r2SCAN+rVV10 gives Cs2TlYI6 (space group P21/c) a shear modulus μ of 5 GPa and a modulus of elasticity in tension of 14 GPa.
r²SCAN predicts that the (010) facet of Al2As5Ga3S5Zn5 (space group Pmm2) has a specific surface energy of 0.48 J m⁻².
r²SCAN predicts that CuO2Pd (space group Pmna) has a shear modulus μ of 41 GPa and a modulus of elasticity in tension of 115 GPa.
r²SCAN predicts that the (001) facet of CuGaHg2S4 (space group I-42m) has a specific surface energy of 0.31 J m⁻².
r²SCAN gives LaO6Rh3 (space group C2/m) a D_calc of 6.75 g/cc, an energy relative to the most stable decomposition products of 19 meV/atom and an atomization energy per atom of 5.35 eV/atom.
r²SCAN gives a neutral missing nitrogen atom in CaHf2N2 (space group R-3m) a M_tot(with vacancy) − M_tot(pristine) of 0.00 Bohr magnetons.
r²SCAN gives the (10-1) facet of Ba2BiO11PV2 (space group P21/c) a specific surface energy of 0.48 J m⁻².
HSE06 predicts that CdS2Sn (space group R-3m) has a theoretical E_gap of 0.80 eV.
HSE06 predicts that Mg2O9Pt2Sc2 (space group P-3c1) has a theoretical lowest direct bandgap of 4.02 eV, a D_calc of 6.75 g/cc and an energy relative to the most stable decomposition products of 80 meV/atom.
the study of a defect (r2SCAN+rVV10, against HSE06's band edges) gives oxygen-site nitrogen in AlIO (space group Pca21) a defect formation energy at mid-gap under the most favorable growth conditions of 0.38 eV.
a search for surface states (r2SCAN+rVV10) predicts that Mg3In2AlP3Se2S (space group Pmc21) has a theoretical extension of empty surface states into the gap from the conduction band edge of 0.00 eV, a theoretical extent of occupied surface states into the band gap of 0.00 eV and a theoretical energy range of the band gap covered by surface states of 0.00 eV.
HSE06 gives O3Te (space group Fd-3m) a theoretical lowest direct bandgap of 2.60 eV, a theoretical band-gap energy (incl. SOC) of 2.22 eV, a D_calc of 4.69 g/cc and an energy relative to the most stable decomposition products of -19 meV/atom. In the lab, O3Te (VF3-type rhombohedral (phase I, beta-O3Te), R-3c) shows a band gap of 3.25 eV (powder). In the lab, O3Te (α) shows a density of 5.07 g/cm³.
r²SCAN gives Hf5N9Y6 (space group R-3m) a shear modulus μ of 132 GPa and a modulus of elasticity in tension of 320 GPa.
HSE06 predicts that NaO6TaW (space group Cc) has an average volume per atom of 14.0 Å^3/atom.
PBEsol predicts that Pt7Sc (space group Fm-3m) has a compression modulus of 254 GPa.
r²SCAN gives C18CsGa9O6Ta6Ti24 (space group P-62m) a D_calc of 6.43 g/cc, an energy relative to the most stable decomposition products of 35 meV/atom and a DOS at the Fermi level of 0.29 per eV per atom.